Simulation summary

| Formula | Symmetry | System | expt. | Functional | Remark | Result |
|---|---|---|---|---|---|---|
| ZnWO4 | P2/c | - | formation enthalpy = -1231 kJ/mol (298 K, Kubaschewski's thermochemical tables) | r2SCAN meta-GGA | - | enthalpy of formation -2.14 eV per atom |
| Ga1 I2 Y2 | P-3m1 | - | - | DFT (PBEsol) | - | ρph(300 K) along the most conductive axis 56.59 uOhm cm; resistivity anisotropy ρ_max/ρ_min 30.84; phonon-limited electrical resistivity at 77 K from the Ziman formula 16.76 uOhm cm; temperature coefficient of resistivity (TCR) due to electron-phonon scattering at 300 K 0.35 % per K; Drude relaxation time at 300 K 10.8 fs; PBEsol plasma energy 2.33 eV |
| Ca2 Ga1 Tl1 | Fm-3m | - | - | PBEsol with the coupling to phonons | - | Sommerfeld coefficient 6.73 mJ/(mol K²) |
| In1 Pb2 Sc1 | P4/mmm | - | - | r2SCAN meta-GGA | - | volumetric mass density 9.24 g/cm³; formation energy ΔEcp relative to the most competing phases 79 meV atom⁻¹; cohesive energy 3.24 eV per atom; electronic density of states at the Fermi level N(EF) 0.52 per eV per atom |
| LuGaF6 | R-3 | gap: HSE06, wavelength: 589, thickness: 500 | - | r2SCAN with independent particles and HSE06's gap, where absorption reaches 1 per μm | by direct transitions alone, 0.14 eV above the indirect gap | absorption onset (α = 1 μm⁻¹) 9.11 eV |
| rhombohedral potassium hexafluoroarsenate | R-3 | - | - | r2SCAN meta-GGA | - | static εr 4.1 |
| Al1 N5 Ti4 | I4/mmm | - | - | r2SCAN, from the optical spectrum | - | plasma frequency of the Drude term 6.27 eV |
| Bi2 Na1 Tl1 | Fm-3m | - | - | r2SCAN+rVV10 | - | enthalpy of formation 0.00 eV per atom |
| Br1 Sb1 Se2 Sr1 | P212121 | - | - | r2SCAN+rVV10 | - | volumetric mass density 5.03 g/cm³; cohesive energy 3.56 eV per atom |
| K2 Nb1 O6 Sb1 | Fm-3m | - | - | DFT (PBEsol) | - | magnetic moment per atom 0.00 Bohr magnetons per atom |
| alpha-BaZr(PO4)2 | C2/m | - | - | G0W0@r2SCAN | - | lowest direct QP gap from one-shot GW starting from r2SCAN 7.59 eV; difference between the direct and fundamental band gaps (G0W0 from r2SCAN) 0.05 eV |
| alpha-hafnium nitride iodide | - | - | - | r2SCAN meta-GGA | - | r2SCAN electronic dielectric constant 5.56 |